First-principles data

[PBEsol] C15 LaNi2 (Fd-3m), -3% biaxial strain in the (001) plane: volume = 15.4 Å3/atom; vs measured: unstrained LaNi2 (Fd-3m): volume 16.29 Å³/atom (diffraction)
[MACE-MPA-0 (machine-learned potential)] IrPt2NiSi4 (Pm, monoclinic), -0.75% (100) biaxial strain: volume = 14.2 Å3/atom